DFT results

nitratine (NaNO3) (#167) by LAK -> volume per atom 11.6 Å3/atom [expt.: volume 12.48 Å³/atom (293 K, diffraction)]
rock-salt SrO (Fm-3m) by PBEsol+D3(BJ) -> volume per atom 16.4 Å3/atom [expt.: volume 17.18 Å³/atom (diffraction)]
Rb2PdF6 (Fm-3m) by DFT-r2SCAN -> volume per atom 17.2 Å3/atom [expt.: volume 17.48 Å³/atom (diffraction)]
A15 Ta3Sb by DFT-r2SCAN -> volume per atom 18.3 Å3/atom [expt.: volume 18.24 Å³/atom (diffraction)]
LiAlSi (F-43m), +1% biaxial strain in the (110) plane by DFT-PBEsol -> volume per atom 17.5 Å3/atom [expt.: unstrained LiAlSi (F-43m): volume 17.38 Å³/atom (diffraction)]
rock-salt TaC (#225), at a pressure of 7.5 GPa by DFT (LDA) -> volume per atom 10.6 Å3/atom [expt.: TaC (Fm-3m) at ambient pressure: volume 11.04 Å³/atom (diffraction)]
alpha-W, (001) plane strained biaxially by -3% by PET-OMAD-S (machine-learned potential) -> volume per atom 15.2 Å3/atom [expt.: unstrained W (Im-3m): volume 15.85 Å³/atom (298 K, diffraction)]
rock-salt SrS (Fm-3m), -1% uniaxial strain along [001] by DFT-PBEsol -> volume per atom 26.4 Å3/atom [expt.: unstrained SrS (Fm-3m): volume 27.27 Å³/atom (diffraction)]
hexagonal NbB2 by DFT-PBE -> volume per atom 9.4 Å3/atom
HfNbGe2 (P4/mmm) by PET-MAD-S 1.6 (machine-learned potential) -> volume per atom 18.8 Å3/atom
rutile SnO2 (#136), (001) plane strained biaxially by +2.25% by PET-MAD-S 1.6 (machine-learned potential) -> volume per atom 12.5 Å3/atom [expt.: unstrained SnO2 (P42/mnm): volume 11.92 Å³/atom (diffraction)]
PtCuAl3 (#156) by DFT-PBEsol -> volume per atom 15.3 Å3/atom
TaMoN2 (#187) by DFT-PBEsol -> volume per atom 10.2 Å3/atom
Hf2TiC3 (P-3m1) by DFT-r2SCAN -> volume per atom 11.7 Å3/atom
InCu2Sn (#187) by DFT-r2SCAN -> volume per atom 18.4 Å3/atom
zinc-blende CdTe, at a pressure of 1 GPa by r²SCAN+rVV10 -> volume per atom 34.0 Å3/atom [expt.: CdTe (F-43m) at ambient pressure: volume 34.01 Å³/atom (diffraction)]
rock-salt PbS by DFT-r2SCAN -> volume per atom 26.7 Å3/atom [expt.: volume 25.86 Å³/atom (120 K, diffraction)]
CoB (#221) by PET-OMat-S (machine-learned potential) -> volume per atom 7.6 Å3/atom [expt.: CoB (Pnma): volume 7.86 Å³/atom (diffraction)]
α-cristobalite SiO2 (P41212), at 3 GPa by DFT (LDA) -> volume per atom 11.8 Å3/atom [expt.: SiO2 (P41212) at ambient pressure: volume 14.35 Å³/atom (diffraction)]
MgZnSe2 (#156) by DFT-r2SCAN -> volume per atom 24.5 Å3/atom
CsCl-type PdMg (Pm-3m) by DFT-PBEsol -> volume per atom 15.5 Å3/atom [expt.: volume 15.78 Å³/atom (diffraction)]
beta-Li3N, +1.5% [1-100] uniaxial strain by PBE+D4 -> volume per atom 8.5 Å3/atom [expt.: unstrained Li3N (P6/mmm): volume 11.36 Å³/atom (diffraction)]
InAlP2 (#115), (100) plane strained biaxially by +2.4% by DFT-PBEsol -> volume per atom 23.5 Å3/atom
hcp Cd, at a pressure of 1 GPa by DFT-PBEsol -> volume per atom 20.5 Å3/atom [expt.: Cd (P63/mmc) at ambient pressure: volume 21.59 Å³/atom (diffraction)]
rock-salt InTe by PET-OMAD-S (machine-learned potential) -> volume per atom 29.0 Å3/atom [expt.: volume 29.22 Å³/atom (diffraction)]
YTl (#166) by DFT-PBEsol -> volume per atom 26.1 Å3/atom [expt.: YTl (Pm-3m): volume 26.39 Å³/atom (diffraction)]
LaAl2Ga2 (#164) by DFT-PBEsol -> volume per atom 22.3 Å3/atom
Al3BP4 (#215) by PET-OMAD-S (machine-learned potential) -> volume per atom 18.0 Å3/atom
cubic CdF2, at a pressure of 3 GPa by DFT-PBEsol -> volume per atom 12.8 Å3/atom [expt.: CdF2 (Fm-3m) at ambient pressure: volume 13.03 Å³/atom (diffraction)]
AgCd (Pm-3m) by AM05 -> volume per atom 18.1 Å3/atom [expt.: volume 18.46 Å³/atom (diffraction)]
hexagonal diamond (C) by DFT-PBEsol -> volume per atom 5.6 Å3/atom [expt.: volume 5.56 Å³/atom (diffraction)]
NaIn (Fd-3m) by AM05+SOC -> volume per atom 24.8 Å3/atom [expt.: volume 24.63 Å³/atom (diffraction)]